[HSE] tin carbide Sn3C [R-3m] (remark: doubtful: it includes the strain energy of another functional's geometry): ΔEf = 0.76 eV/atom
[AM05] hafnium tungsten vanadium carbide Hf2W3VC6 [P3m1] (remark: doubtful: it includes the strain energy of another functional's geometry): ΔEf = -0.33 eV/atom
[GGA-PBEsol] MoWV8 [P-1]: V/N = 13.4 Å³ per atom
[PET-OMat-S (machine-learned potential)] magnesium yttrium platinum silicide MgYPt2Si2 [P-3m1]: bulk modulus B = 118 GPa
[r²SCAN] FePt2Cu [P4/mmm]: frequency of the lowest Γ-point optical mode (negative values denote imaginary frequencies) = 78.71 1/cm
[HSE06+D3] InHBr2 [P63/mmc]: V/N = 21.4 Å³ per atom
[DFT-LDA] YWN3 [Pm]: orientationally averaged effective hole mass (harmonic average) = 0.477 m0
[DFT-LDA] calcium cadmium oxide CaCd3O4 [Cmmm] (remark: doubtful: it includes the strain energy of another functional's geometry): ΔEf = -1.77 eV/atom
[PET-OMat-S (machine-learned potential)] ordered Mg0.25Zn0.75O [Amm2]: V/N = 12.9 Å³ per atom
[r2SCAN+D3(BJ)-ATM] beta-germanium nitride, under an applied pressure of 10 GPa: ε(0) = 9.4 [expt.: Ge3N4 (amorphous): static permittivity = 8 (film, vapor deposited, average over growth temperatures)]
[GGA-PBEsol] nickel platinum telluride NiPtTe10 [C2/m]: bulk modulus B = 44 GPa
[GGA-PBEsol] bismuth sulfide [R-3c]: elastic modulus C33 = 63.81 GPa, elastic modulus C44 = 16.95 GPa, νH = 0.405, longitudinal wave speed cL in a polycrystal = 3.322 km/s, aggregate shear-wave velocity VS = 1.326 km/s, Debye temperature from elastic constants = 148.8 K [expt.: Bi2S3 (Pnma): longitudinal speed of sound = 2.864 km/s, transverse speed of sound = 1.6 km/s]
[r²SCAN] InAgSSe [R-3m]: V/N = 23.2 Å³ per atom
[r²SCAN] Zn2Hg2SSe2Te [Pmm2]: ΔEf = -0.49 eV/atom
[GGA-PBEsol] Cd3Sn3S2Se4 [P-3m1]: bulk modulus B = 66 GPa
[PET-OMAD-S (machine-learned potential)] Sn4Zn2S3Se3 [P3m1]: ΔEf = -0.38 eV/atom
[MACE-MPA-0 (machine-learned potential)] intermetallic Mg6Hf2ZrIn3 [C2/m], under an applied pressure of 8 GPa: V/N = 19.6 Å³ per atom
[SCAN+rVV10] CoTaO3 [R-3]: maximum spin magnetic moment on a single atom = 1.987 Bohr magnetons
[EAM (force field)] B19 TiPt [Pmma], -2% equibiaxial strain in (001) (remark: without LO-TO splitting): highest optical phonon frequency at Γ = 278 1/cm
[r²SCAN] titanium molybdenum tungsten carbide Ti4MoWC4 [Pm], +0.75% equibiaxial strain in (001): V/N = 11.7 Å³ per atom
[GLLB-SC] ordered Cd0.25Zn0.75Se [P-43m]: calculated Eg = 1.96 eV [expt.: Cd0.25Zn0.75Se (alloy, F-43m): band gap = 2.46 eV (film, 15 K, photoluminescence)]
[GGA-PBEsol] scandium aluminum nitride ScAl5N6 [P3m1]: ΔEf = -1.47 eV/atom
[HSE06+D3] ordered MgCl0.5I1.5 [Pm]: calculated Eg = 4.41 eV
[WC] AuCuGa2Te2Se2 [C2] (remark: doubtful: it includes the strain energy of another functional's geometry): enthalpy of mixing ΔH_mix from the I-42m end members AuCuGa2Te4 and AuCuGa2Se4 = 10.62 meV/atom
[optB86b-vdW] intermetallic ScCo2In [Fm-3m]: V/N = 14.6 Å³ per atom
[r²SCAN] ordered ZnS0.5Se0.5 [P-4m2], +2.4% (001) biaxial strain, out-of-plane dimension fixed: frequency of the lowest Γ-point optical mode (negative values denote imaginary frequencies) = 66.65 1/cm, average electronic part of the relative permittivity = 5.955, zero-frequency electronic refractive index (directional average) = 2.440, Δn (ne − no) = -0.024
[rev-vdW-DF2] intermetallic Ba4Pt [P2/m]: frequency of the lowest Γ-point optical mode (negative values denote imaginary frequencies) = 25.54 1/cm
[r²SCAN] InAl2GaAsP3 [Pm]: density ρ = 3.785 g/cm^3, average nearest-neighbour interatomic distance = 2.399 Å, lattice parameter along the a axis = 6.884 Å, unit cell dimension b = 3.980 Å, lattice parameter c = 6.908 Å, lattice angle β of the conventional cell = 109.6 °
[r²SCAN] Li2SrSiS4 [I-42m]: V/N = 20.5 Å³ per atom
[DFT-LDA] AgAl4 [I4/mmm]: average DOS within approximately ±0.2 eV of the Fermi level = 0.325 states/eV per atom
[SevenNet-0 (machine-learned potential)] zinc bismuth titanium oxide ZnBi2TiO6 [R3] (remark: without LO-TO splitting): highest optical phonon frequency at Γ = 650 1/cm
[GGA-PBEsol] ZnHgSeTe [P3m1], +1.5% biaxial strain in the (001) plane (remark: without LO-TO splitting): highest optical phonon frequency at Γ = 211 1/cm